Calculated properties

formula & symmetry & case & functional & remark & result & experiment \\
\hline
SnZrPb$_{2}$O$_{6}$ & Pmm2, No. 25 & - & HSE & - & calculated VBM–CBM gap 3.9 eV & - \\
SnGeSi$_{10}$ & Cm, No. 8 & -3% equibiaxial strain in (100) & HSE06@PBE & - & calculated minimum direct band gap 1.291 eV & - \\
Ni12CdAl3 & P4/mmm & - & PET-OMat-S (machine-learned potential) & - & lowest optical-branch frequency at the BZ center (negative for an imaginary mode) 78.82 1/cm & - \\
rhombohedral Sb & - & +0.5% strain applied along the [11$\bar{2}$0] axis & GGA-PBE & doubtful & D(E) averaged from about 0.2 eV below to about 0.2 eV above E$_{F}$ 0.063 states/eV per atom & - \\
GaIn$_{3}$P$_{4}$ & P$\bar{4}$3m, No. 215 & -3% equibiaxial strain in (001) & PBE+D3 & - & calculated minimum direct band gap 0.866 eV & In0.75Ga0.25P (P63mc): band gap 1.6 eV (nanostructure, 10 K, photoluminescence assigned to band-to-band emission) \\
Co2Ni9ZnO16 & P-4m2 & - & PBE+U & - & E$_{f}$ -1.2 eV/atom & - \\
KMgBiH6 & P3m1, #156 & - & MACE-MPA-0 (machine-learned potential) & - & E$_{f}$ 0.1 eV/atom & - \\
hcp Pt & P63/mmc & - & r²SCAN & - & D(E) averaged from about 0.2 eV below to about 0.2 eV above E$_{F}$ 1.777 states/eV per atom; average band velocity magnitude at E$_{F}$ 3.922 10⁵ m/s & - \\
ZnCd$_{2}$S$_{2}$Se & Imm2, No. 44 & +1% strain applied along the [100] axis & Stillinger-Weber (force field) & - & average volume per atom 24 A^3/atom & - \\
fcc Mo & - & - & PET-MAD-S 1.6 (machine-learned potential) & - & ΔE vs. BCC 496.2 meV per atom & - \\
h-BN-type MgO & - & -0.8% equibiaxial strain in (11$\bar{2}$0) & rigid-ion Morse (force field) & - & lowest optical-branch frequency at the BZ center (negative for an imaginary mode) 256.4 1/cm & - \\
SnSi7Ge8 & P-4m2 & - & LAK & - & calculated VBM–CBM gap 0.8 eV & - \\